Calculated properties

scandium orthotantalate (ScTaO₄) (Cmmm, #65), biaxial ε∥ = -3% on (100) ≡ {110}_tet / DFT (PBEsol) / lattice parameter a: 6.646 Å / b lattice parameter: 6.734 Å / cell length c: 3.019 Å
ordered Ba₀.₅Sr₀.₅O (C2/m, #12), neutral vacant oxygen site (Va_O), biaxial ε∥ = -3.6% in (112̄0) ({110} in cubic indices), 36 atoms/cell, μi from the pure elements / DFT (PBEsol) / E_form: 6.08 eV
Hg₃STe₂ (P3m1, #156), neutral mercury-on-sulfur antisite defect (Hg_S), supercell size: 24 atoms / DFT (PBE) / calculated HOMO-LUMO energy gap ΔEHL: 0.181 eV
V2W3 (C2/m), (110) surface, 8.2 Å film / DFT (PBEsol) / electron work function: 4.51 eV
InGaAsSb (R3m), (11-20) surface, 8.8 Å film / DFT (LDA) / E_vac − E_CBM: 4.12 eV
tantalum monoarsenide (TaAs) (I4₁md, #109), (100) face, thickness t = 5.1 Å / DFT (PBE) / electron work function: 4.65 eV
WSeTe (P6₃mc, #186), 2D sheet, 3-layer / DFT (LDA) (remark: doubtful) / E_vac − E_CBM: 5.58 eV
HgSiN₂ (P3m1, #156) / DFT (PBE) / calculated VBM–CBM gap: 0.00 eV
FeBiI(100) slab (Pmn2₁, #31), thickness t = 3.7 Å / DFT (PBEsol) / net spin moment: 0.69 μ_B/atom
Mg2AsH (P4/mmm), neutral H interstitial, 32-atom cell, from the pure elements / DFT (r2SCAN) (remark: doubtful: it includes the strain energy of another functional's geometry) / E_form: 1.59 eV
fcc copper(001) slab, thickness t = 14.3 Å / DFT (PBEsol) / electron work function: 4.67 eV [experimental value: work function = 4.59 eV (fcc, single crystal, (001) face)]
ZrMoN₂(112̄0) slab (P6̄m2, #187), thickness t = 6.0 Å / MACE-MPA-0 (machine-learned potential) / surface energy γ: 1.32 J/m2
Ge₂PbC₃ (P3m1, #156), neutral lead-on-germanium antisite defect (Pb_Ge) (site 2 of 2), supercell size: 24 atoms / DFT (r2SCAN) / electronic DOS in a window of about ±0.4 eV centered on the Fermi energy: 0.124 states/eV per atom
AlCu (R-3m), (11-20) surface, 7.0 Å film / DFT (PBE) / electronic DOS in a window of about ±0.2 eV centered on the Fermi energy: 0.330 states/eV per atom
TiNbO₄(100) slab (Cmmm, #65), thickness t = 6.6 Å / DFT (r2SCAN) / surface energy γ: 0.68 J/m2
ordered PtS₀.₅Se₁.₅ (P2/m, #10) / PBE+D3(BJ) / lattice parameter a: 6.447 Å / b lattice parameter: 3.720 Å / cell length c: 9.596 Å / ρ: 9.512 g/cm^3 / average distance from each atom to its closest neighbor: 2.466 Å / conventional-cell β: 90.26 degrees
wurtzite mercuric telluride (P6₃mc, #186) / CHGNet 0.3.0 (machine-learned potential) / V/N: 36.9 Å³/atom [experimental value: HgTe (F-43m): volume = 33.70 Å³/atom (diffraction)]
SiGe (Cm), neutral Ge vacancy (site 5 of 6), 36-atom cell, Ge-rich / MACE-MPA-0 (machine-learned potential) / E_form: 2.68 eV
KCuMnS₂(100) slab (I4̄m2, #119), thickness t = 3.9 Å / DFT (PBEsol) / calculated VBM–CBM gap: 0.17 eV
In₅GaTe₆, 2D sheet / AM05 / ionisation energy: 5.23 eV
ScZnAlO4 (R3m), under -3% of biaxial strain in the (0001) plane (on the ordered crystal's own axes) / HSE03 / calculated widest band gap in the vicinity of the Fermi level: 4.836 eV / calculated HOMO-LUMO energy gap ΔEHL: 4.836 eV
NbWHf₂O₈ (Pm, #6) / DFT (LDA) / electronic DOS in a window of about ±0.4 eV centered on the Fermi energy: 0.365 states/eV per atom
B2 ScCd (Pm-3m), (110) surface, 7.4 Å film / WC (remark: doubtful: it includes the strain energy of another functional's geometry) / surface energy γ: 1.27 J/m2
ordered SnSe₁.₂₅S₀.₇₅ (Cm, #8), 2D sheet, 3-layer / r²SCAN+D3(BJ) (remark: doubtful) / me*: 0.35 m₀
Ga₃PO₇ (R3m, #160), neutral vacant oxygen site (Va_O) (2-fold site), relative to the pure elements, supercell of 33 atoms / SevenNet-l3i5 (machine-learned potential) / E_form: 4.27 eV
TiNb₃Li₄ (R3̄m, #166), copper substitutional on lithium (Cu_Li) (site 1 of 2), -1% biaxial strain in the (111) plane, 1/16 doping / DFT (r2SCAN) / electronic DOS in a window of about ±0.4 eV centered on the Fermi energy: 0.605 states/eV per atom
Y₃AlN₄ (P4̄3m, #215), neutral vacant aluminum site (Va_Al), relative to the pure elements, supercell of 32 atoms / DFT (r2SCAN) / E_form: 7.03 eV
ordered Si₂.₂₅Ge₀.₇₅N₄ (P1, #1), neutral germanium-on-silicon antisite defect (Ge_Si) (site 4 of 9), relative to the pure elements, supercell of 28 atoms / DFT (LDA) (remark: doubtful: it includes the strain energy of another functional's geometry) / E_form: 2.80 eV
monoclinic copper germanium sulphide(010) slab, thickness t = 11.3 Å / r²SCAN+D3(BJ)-ATM / E_vac − E_CBM: 4.39 eV
BeZrB, (112̄0) surface slab, ~8 Å thick, indexed on the ordered crystal's axes / DFT (r2SCAN) / electron work function: 3.78 eV
Mg2Sn3O8 (C2/m), (100) surface, 4.9 Å film / DFT (PBEsol) / surface energy γ: 0.59 J/m2
GeSi2 (P3m1), (11-20) surface, 3.9 Å film, hydrogen-capped / HSEsol / E_vac − E_CBM: 2.74 eV